Simulation summary

## C$_{2}$N$_{2}$NbTaW$_{2}$ (Pmm2, #25), SL with (m, n) = (3, 3)
DFT (r2SCAN) results
electronic DOS in a window of about ±0.4 eV centered on the Fermi energy: 0.114 states/eV per atom

## CdMnN$_{2}$P$_{2}$Sn$_{2}$ (P3m1, #156), SL with (m, n) = (1, 1)
DFT (PBEsol) results
formation enthalpy: 0.2 eV/atom

## CFLaY (R3m, #160), SL with (m, n) = (1, 1)
DFT (LDA) results
V/N: 17 Å3/atom

## LiO$_{3}$Ti$_{2}$ (P-3m1, #164)
SevenNet-l3i5 (machine-learned potential) results
second-order elastic constant C$_{44}$: 47.64 GPa
highest Γ-point phonon frequency of the simulation cell: 563.2 cm^-1
isotropic Poisson ratio (VRH): 0.340
polycrystalline longitudinal elastic wave velocity v$_{l}$: 6.713 km/s
transverse sound velocity v$_{t}$ of the polycrystalline aggregate: 3.303 km/s
Debye temperature (elastic): 521.5 K

## ordered W$_{0.5}$Mo$_{0.5}$Se$_{2}$ (P-6m2, #187)
GFN1-xTB (tight binding) results
remark: doubtful
m$_{e}$*: 1.06 m0

## Ag$_{2}$InSn (P2/m, #10), SL with (m, n) = (1, 1)
DFT (PBEsol) results
density: 9.049 g/cm³
⟨d$_{NN}$⟩: 2.919 angstrom
unit cell dimension a: 4.860 angstrom
b: 3.268 angstrom
unit-cell parameter c: 5.634 angstrom
conventional unit cell angle β: 112.8 deg

## In2GaAsPSb (Pm), 1 + 1 superlattice
DFT (PBE) results
remark: doubtful: it includes the strain energy of another functional's geometry
formation enthalpy: -0.2 eV/atom

## PtAu (Cmme), 2 + 2 superlattice
SCAN results
remark: doubtful
electronic DOS in a window of about ±0.4 eV centered on the Fermi energy: 0.679 states/eV per atom

## ordered In$_{0.5}$Ga$_{0.5}$Sb (P3m1, #156), SL with (m, n) = (1, 1)
DFT (PBEsol) results
B$_{0}$: 46 GPa

## Ru2IrNi (I4/mmm)
MACE-MPA-0 (machine-learned potential) results
formation enthalpy: 0.1 eV/atom

## BP, free-standing 2D crystal, untwisted bilayer, B facing a hollow of the other layer
rev-vdW-DF2 results
remark: doubtful
VBM depth below vacuum: 5.2 eV

## NiPdSi$_{2}$ (P2$_{1}$/m, #11)
DFT (PBE) results
density: 6.711 g/cm³
⟨d$_{NN}$⟩: 2.351 angstrom
unit cell dimension a: 5.417 angstrom
b: 3.412 angstrom
unit-cell parameter c: 5.925 angstrom
conventional unit cell angle β: 90.43 deg

## CsKP$_{2}$Sn$_{2}$ (P3m1, #156), SL with (m, n) = (1, 1)
DFT (r2SCAN) results
V/N: 32 Å3/atom

## HfSe$_{2}$, free-standing 2D crystal, 180°-twisted bilayer, Se-on-Se stacking
PBE+D3(BJ) results
bilayer binding energy: 0.278 J/m2

## BiSbSe$_{2}$Te, free-standing 2D crystal, 180°-twisted bilayer, Se-on-Se stacking
hybrid DFT (HSE06) results
theoretical lowest direct bandgap: 1.382 eV

## ScInGaAlO6 (R3), 1 + 1 superlattice
DFT (PBE) results
m$_{e}$*: 0.34 m0

## Ge$_{2}$HfSi$_{2}$Ti$_{2}$Zr (Pm, #6), SL with (m, n) = (1, 1)
DFT (LDA) results
formation enthalpy: -0.8 eV/atom

## CoGe$_{4}$Ni (R-3m, #166)
MACE-MPA-0 (machine-learned potential) results
formation enthalpy: -0.2 eV/atom

## NiPd$_{2}$Si$_{4}$Ti (Pm, #6)
DFT (PBE) results
remark: doubtful: the average over energy may be far from the value at the Fermi level itself, and can even change the other way
electronic DOS in a window of about ±0.4 eV centered on the Fermi energy: 0.516 states/eV per atom

## B$_{2}$FeMn (Pmc2$_{1}$, #26)
DFT (PBE) results
theoretical band-gap energy: 0.0 eV

## InS, free-standing 2D crystal, 180°-twisted bilayer with S in the hollow position
optB88-vdW results
VBM depth below vacuum: 6.4 eV

## GeSiW (Cmcm, #63)
PET-OMat-S (machine-learned potential) results
formation enthalpy: -0.1 eV/atom

## S$_{2}$W, free-standing 2D crystal
optB88-vdW results
formation enthalpy: -1.0 eV/atom

## NbS$_{2}$Te$_{2}$W (R3m, #160), SL with (m, n) = (1, 1)
r2SCAN+rVV10 results
remark: doubtful: it includes the strain energy of another functional's geometry
formation enthalpy: -0.6 eV/atom

## Ge$_{2}$TiV (Immm, #71)
DFT (PBEsol) results
formation enthalpy: -0.4 eV/atom

## Au
PET-OMAD-S (machine-learned potential) results
V/N: 17 Å3/atom
experimental value: volume 16.88 Å³/atom (293 K, diffraction)

## C, free-standing 2D crystal, parallel bilayer, C-on-C stacking
rVV10 results
VBM depth below vacuum: 4.3 eV

## Cd3ZnS2TeSe (Pm), 2 + 2 superlattice
DFT (PBE) results
formation enthalpy: -0.5 eV/atom

## GaAlAs2 (Pmc21)
DFT (PBEsol) results
unit cell dimension a: 4.016 angstrom
b: 6.938 angstrom
unit-cell parameter c: 6.601 angstrom
density: 4.452 g/cm³
⟨d$_{NN}$⟩: 2.457 angstrom
avg. distance from Ga to its 4 NNs: 2.466 angstrom

## CoRhNi2Cu2 (P3m1), 2 + 2 superlattice
DFT (PBEsol) results
theoretical band-gap energy: 0.0 eV

## Sb$_{2}$Se$_{2}$Te, free-standing 2D crystal
DFT (LDA) results
formation enthalpy: -0.1 eV/atom

## GaSe, free-standing 2D crystal
r2SCAN+D3(BJ) results
EA: 3.6 eV